DFT results

crystal & symmetry & case & theory & remark & result & expt. \\
\hline
wulfenite (MoO4Pb) & - & at 300 kelvin & r2SCAN & - & 100 × F_cubic/F_harmonic at classical thermal displacements 14; four-phonon share of heat-carrying phonon scattering in per cent 16; coherences' conductivity κC as a percentage of total lattice thermal conductivity 24 & - \\
Ca2PtN2 & I4/mmm & - & r2SCAN & - & F_vib including zero-point energy at 50 K 52 meV atom⁻¹; F_vib including zero-point energy at 100 K 50 meV atom⁻¹; F_vib including zero-point energy at 200 K 37 meV atom⁻¹; F_vib including zero-point energy at 298 K 15 meV atom⁻¹; F_vib including zero-point energy at 600 K -90 meV atom⁻¹; F_vib including zero-point energy at 1000 K -287 meV atom⁻¹ & - \\
triclinic PS4Sc & P-1 & at 300 kelvin & r2SCAN+rVV10 & - & phonon frequency below which 50% of the heat is carried 43 cm^-1; phonon frequency below which 90% of the heat is carried 124 cm^-1 & - \\
trigonal C2PdRb2 & P-3m1 & - & r2SCAN & - & ε(0) 11 & - \\
Sr4SnO6 & R-3c & at 300 K & r2SCAN & - & median mean free path of heat-carrying phonons 22 nm; thermal-conductivity-weighted median phonon group velocity 2.8 km s⁻¹; median phonon lifetime (heat-carrying modes) 6.4 ps & - \\
chalcopyrite In0.5Ga0.5P & - & - & r2SCAN & - & fixed-lattice el-ph contribution to dE_g/dT at 300 K -0.30 meV/K; band gap ZPR at fixed lattice parameters -55 meV; phonon-induced band gap shift at 300 K (fixed lattice, including zero-point motion) -117 meV & - \\
B1 HfN & - & - & r2SCAN & - & bulk resistivity at room temperature 16 μΩ cm & resistivity = 33 μΩ cm (cubic, 298 K) \\
tetragonal As2Ni4Sb2Zr3 & I-42m & free holes & r2SCAN + spin-orbit coupling & The undoped crystal's own electrons and holes change the coefficient by 10 μV/K or more up to 10¹⁸ per cm³ at 600 K and up to 10²⁰ at 900 K, and the second set's often at heavier doping and lower temperature too. Those values, of which some even have their sign reversed, hang on the gap, and on giving electrons and holes the same relaxation time. r2SCAN usually makes a gap too narrow. HSE06 gives these bands a gap of 0.75 eV & thermopower S with 1e+18 carriers/cm³ at 600 K 434 μV K⁻¹; thermopower S with 1e+19 carriers/cm³ at 600 K 496 μV K⁻¹; thermopower S with 1e+20 carriers/cm³ at 600 K 305 μV K⁻¹; thermopower S with 1e+21 carriers/cm³ at 600 K 128 μV K⁻¹ & - \\
1T-Se2Sn & - & at 300 kelvin & r2SCAN+rVV10 & - & lattice contribution to the thermal conductivity parallel to a 9.7 W/(m·K); lattice thermal conductivity along [010] 9.7 W/(m·K); κL along c 1.5 W/(m·K) & thermal conductivity = 6.9 W/(m K) (single crystal, in the basal plane, 300 K, laser flash), thermal conductivity = 0.9 W/(m K) (single crystal, along c, 300 K, laser flash) \\
cubic ordered Hg0.75Zn0.25S & P-43m & - & r2SCAN + spin-orbit coupling & The undoped crystal's own electrons and holes change the coefficient by 10 μV/K or more up to 10¹⁹ per cm³ at 600 K and up to 10¹⁹ at 900 K, and the second set's often at heavier doping and lower temperature too. Those values, of which some even have their sign reversed, hang on the gap, and on giving electrons and holes the same relaxation time. r2SCAN usually makes a gap too narrow. HSE06 gives these bands a gap of 1.04 eV & 300 K conductivity-to-relaxation-time ratio (undoped) 0.00081 ×10¹⁸ per Ω m s; 600 K conductivity-to-relaxation-time ratio (undoped) 0.11 ×10¹⁸ per Ω m s; 900 K conductivity-to-relaxation-time ratio (undoped) 0.65 ×10¹⁸ per Ω m s & - \\
tetragonal AsNbSi & P4/nmm & - & r2SCAN & - & bulk resistivity at room temperature 41 μΩ cm & resistivity = 410 μΩ cm (300 K) \\
tetragonal Cu2GeMgSe4 & I-42m & at 300 kelvin & r2SCAN & - & intragranular κ_lat along the a axis (grain size 100 nm) 2.5 W/(m·K); intragrain lattice thermal conductivity along b for a grain size of 100 nm 2.5 W/(m·K); κL along c in a single 100 nm grain 1.9 W/(m·K) & - \\